First-principles data

## ordered Hf0.25Ti0.25Zr0.5O2 [I-42m], +0.75% equibiaxial strain in (001)
r2SCAN results
theoretical E_gap: 3.87 eV

## TaMn2Al [Fm-3m]
SevenNet-l3i5 (machine-learned potential) results
remark: without LO-TO splitting
highest Γ-point phonon frequency: 322 cm^-1

## ordered Hf0.5Zr0.5Cl4 [P-1], -1.2% equibiaxial strain in (100)
PET-MAD-S 1.6+D3(BJ) (machine-learned potential) results
ΔE vs. the undeformed cell: 0.514 meV per atom
average in-plane stress (σ_xx + σ_yy)/2 (tensile > 0): -0.258 GPa

## TaVNb2O10 [Cm], external pressure of 2.5 GPa
HSE06 results
remark: doubtful: the cells may differ in a second way, such as a distortion that only some of them made, so their differences needn't come from the stated change
theoretical direct gap E_g,dir: 2.324 eV

## LaAlTa2O8 [P2]
PBE results
remark: without LO-TO splitting
highest Γ-point phonon frequency: 799 cm^-1

## LaGdRu6Sn4 [P6/mmm]
MACE-MPA-0 (machine-learned potential) results
remark: without LO-TO splitting
highest Γ-point phonon frequency: 267 cm^-1

## cementite-type Pd3P, uniaxial strain ∥ [010]: +1.6%
r2SCAN results
cell volume per atom: 14.8 Å³ per atom
expt.: unstrained Pd3P (Pnma): volume 14.35 Å³/atom (diffraction)

## rock-salt TiN [Fm-3m]
LDA results
B_0: 319 GPa
expt.: bulk modulus 318 GPa (rock-salt)

## Mg3Sb2As2P2 [Cmm2], uniaxial [010] strain of +1%, laterally clamped
revTPSS results
density of states N(E) averaged over approximately E_F ± 0.2 eV: 0.245 states/eV per atom

## wurtzite CdO [P63mc], -1% biaxial strain in the (11-20) plane
PBEsol results
perpendicular strain ε_⊥ along the (11-20) normal: 1.434 %

## Zr3N [R-3c]
MACE-MPA-0 (machine-learned potential) results
elastic stiffness c44: 60.02 GPa

## ordered Ba0.5Sr0.5TiO3 [P4/mmm], -1.2% equibiaxial strain in (100)
PBEsol results
c-axis length: 7.771 Å
calculated density: 5.774 g/cm³
nearest-neighbor distance averaged over all atoms: 2.105 Å
minimum first-shell distance around Ti: 1.911 Å
first-shell Ti bond distance (max.): 1.984 Å
perpendicular strain ε_⊥ along the (100) normal: 0.812 %

## MgSc2S4 [Fd-3m], started as Fd-3m
HSE06 results
theoretical direct gap E_g,dir: 2.622 eV
expt.: band gap 3.0 eV (powder, 300 K, optical)

## MoNbAg2Al4 [Pmm2], -1.6% equibiaxial strain in (100)
PBE results
theoretical E_gap: 0.00 eV

## ordered Cd0.5Mg0.5S0.75Te0.25 [Pmmm]
CHGNet 0.3.0 (machine-learned potential) results
cell volume per atom: 21.7 Å³ per atom

## HfNi2Si2 [I4/mmm], -1% equibiaxial strain in (001)
rVV10+SOC results
density of states N(E) averaged over approximately E_F ± 0.2 eV: 0.560 states/eV per atom

## Cu3S2Se [P-6m2]
PBE results
density of states N(E) averaged over approximately E_F ± 0.4 eV: 0.313 states/eV per atom

## Al4Sb3P [P-43m], +2% uniaxial strain along [111]
PBEsol results
directionally averaged hole effective mass (harmonic mean): 0.193 m₀
ΔE vs. the undeformed cell: 3.263 meV per atom
uniaxial stress (tension positive): 1.982 GPa

## Cu2O [Pn-3m], +0.75% uniaxial strain along [001]
rigid-ion Morse (force field) results
ΔE vs. the undeformed cell: -0.028 meV per atom
uniaxial stress (tension positive): -0.093 GPa

## Ga2AlAsSb2 [Imm2]
SevenNet-0 (machine-learned potential) results
cell volume per atom: 27.8 Å³ per atom

## NbCu [R-3m]
PBEsol results
E_form: 0.26 eV atom⁻¹

## Ti3TaAl8 [Imm2], -2% equibiaxial strain in (010)
PBEsol results
cell volume per atom: 15.2 Å³ per atom

## Ga3Se2S, sheet, +3% biaxial strain in its plane
HSE06@PBE results
theoretical direct gap E_g,dir: 2.166 eV

## ordered Bi2Se0.5Te2.5 [Cm], external pressure of 4 GPa
vdW-DF-cx results
density of states N(E) averaged over approximately E_F ± 0.2 eV: 0.068 states/eV per atom

## Hf4S3Te3Se2, sheet
PBE results
vacuum work function: 4.95 eV

## Cd4MnSe5 [R3m]
MACE-MPA-0 (machine-learned potential) results
Voigt–Reuss–Hill shear modulus: 12.95 GPa
VRH-averaged elastic modulus E: 35.12 GPa
elastic stiffness c11: 63.26 GPa
elastic stiffness c12: 32.50 GPa
elastic stiffness c13: 27.45 GPa
elastic stiffness c33: 64.28 GPa

## Ga2AlN3 [P3m1], 33% unlike-species pairs, P3m1 ordering
r2SCAN+rVV10 results
remark: doubtful: it includes the strain energy of another functional's geometry
E_form: -1.07 eV atom⁻¹

## Ge5Si [Imm2], uniaxial strain ∥ [100]: -2%
GFN1-xTB (tight binding) results
lowest optical phonon frequency at Γ (imaginary shown as negative): 64.36 cm^-1

## ordered Sn0.5Ge0.5 [P63mc]
PBEsol results
remark: doubtful
density of states N(E) averaged over approximately E_F ± 0.2 eV: 0.028 states/eV per atom

## LiNO3 [R-3c]
GW (G₀W₀@PBE) results
theoretical direct gap E_g,dir: 7.182 eV

## thortveitite-type Y2Si2O7, uniaxial strain ∥ [001]: +2%
r2SCAN results
first-shell O bond distance (max.): 1.637 Å
mean ε_trans: -0.662 %

## ZrNiAl [P-62m], +2% biaxial strain parallel to (11-20), zero out-of-plane strain
PBE results
density of states N(E) averaged over approximately E_F ± 0.2 eV: 0.572 states/eV per atom
ΔE vs. the undeformed cell: 11.68 meV per atom
average in-plane stress (σ_xx + σ_yy)/2 (tensile > 0): 5.629 GPa